Computed values

Q: What does HSE06 give for Mg4HgO5 (space group I4/m)?
A: The theoretical Eg^dir is 3.522 eV.

Q: What does r²SCAN give for HgCd2S2Se (space group I-4m2)?
A: The theoretical Eg^dir is 0.723 eV.

Q: What does HSE06 give for In3AlSb3As (space group Cm) (ε_[100] = -1.5%, uniaxial)?
A: The theoretical Eg^dir is 0.474 eV.

Q: What does HSE06 give for KZn4P2As (space group P4/mmm) (in the RbZn4P2As lattice)?
A: The theoretical Eg^dir is 1.026 eV.

When unstrained SiP (Cmc21) is measured, the band gap is 1.71 eV.
Task: estimate the rev-vdW-DF2 result for SiP (space group P-3m1) (-2% biaxial strain in the (0001) plane).
Answer: theoretical Eg^dir 2.008 eV

Task: estimate the HISS result for Zr2HfS2Se4 (space group P3m1).
Answer: theoretical Eg^dir 2.088 eV

Q: What does LDA give for Mg2ZnO3 (space group I4/mmm) (ε_[110] = +1.2%, uniaxial)?
A: The theoretical Eg^dir is 3.329 eV.

Task: estimate the HSE06 result for YGa3N4 (space group I-42m) (in the InGa3N4 lattice).
Answer: theoretical Eg^dir 3.513 eV

Q: What does HSE06 give for LaCu2BiO2Se2 (space group P4mm)?
A: The theoretical Eg^dir is 1.071 eV.

Q: What does r²SCAN+rVV10 give for ZnHfO3 (space group R-3)?
A: The theoretical Eg^dir is 4.872 eV.

Task: estimate the r²SCAN result for Ba2LuSbO6 (space group Fm-3m).
Answer: theoretical Eg^dir 4.318 eV

Q: What does DD-RSH-CAM give for scheelite-type SrMoO4 (space group I41/a)?
A: The theoretical Eg^dir is 7.027 eV.

Q: What does LDA give for IrSbP (space group P21/c) ((001) biaxial strain, ε = -3%)?
A: The theoretical Eg^dir is 0.934 eV.

Q: What does HSE06 give for ScSbO4 (space group Cmmm) ((010) biaxial strain, ε = -1%)?
A: The theoretical Eg^dir is 3.614 eV.

Task: estimate the WC result for Sc6AlN7 (space group Immm) (remark: doubtful: the gap is so narrow that the bands may be crossed or inverted).
Answer: theoretical Eg^dir 0.389 eV

Q: What does GGA-PBEsol give for MgZnSSe (space group P-4m2) ((001) biaxial strain, ε = +3%)?
A: The theoretical Eg^dir is 1.890 eV.